## tetragonal ScHfZnCd (P4mm, #99)
DFT-PBEsol results
electronic DOS in a window of about ±0.2 eV centered on the Fermi energy: 0.819 states/eV per atom
⟨v_F⟩: 2.492 10⁵ m/s
G_Hill: 31.92 GPa
isotropic Young's modulus in the Voigt–Reuss–Hill (VRH) scheme: 86.21 GPa
single-crystal elastic constant C11: 121.5 GPa
single-crystal elastic constant C12: 73.76 GPa

## rhombohedral ScNaTe₂ (R3m, #160), with the lattice vectors of ScAgTe₂
DFT-HSE06 results
computed energy band gap: 1.8 eV
experiment: unstrained ScNaTe2 (R-3m): band gap = 1.2 eV (powder, optical absorption)

## EuGe2-type barium disilicide, at a pressure of 2 GPa
DFT-r2SCAN results
bulk modulus K: 64 GPa
experiment: BaSi2 (Pnma): bulk modulus = 27.94 GPa (powder, high-pressure X-ray diffraction)

## orthorhombic AgCNS (Pnnm, #58), biaxial ε_∥ = -3%, (001) plane
DFT (LDA) results
computed minimum vertical band gap: 1.981 eV

## tetragonal Ta₈AlGaGe₂ (P422, #89), biaxial ε_∥ = -1.2%, (001) plane
HISS+SOC results
cell volume per atom: 16 Å^3/atom

## monoclinic LaSe₂ (lanthanum diselenide) (P2₁/c, #14)
DFT-PBEsol results
remark: without LO-TO splitting
ω_max(Γ): 197 cm^-1

## LiSrP (Cmcm)
DFT-PBEsol results
Debye temperature (elastic): 411.1 K

## WPt5 (P2/m)
vdW-DF2 results
computed energy band gap: 0.0 eV

## tetragonal Ba₃Ti₂S₇ (I4/mmm, #139), at a pressure of 1 GPa
HISS results
remark: doubtful
computed minimum vertical band gap: 1.127 eV

## tetragonal AgInAl₃ (I4mm, #107)
DFT-HSE06 results
computed energy band gap: 0.0 eV

## Ba2NiGe (R3m)
optB86b-vdW results
electronic DOS in a window of about ±0.2 eV centered on the Fermi energy: 0.843 states/eV per atom
⟨v_F⟩: 2.632 10⁵ m/s

## A-type yttria, biaxial ε_∥ = +0.8%, (0001) plane
DFT-r2SCAN results
ε_zz (z normal to the (0001) plane): -0.882 %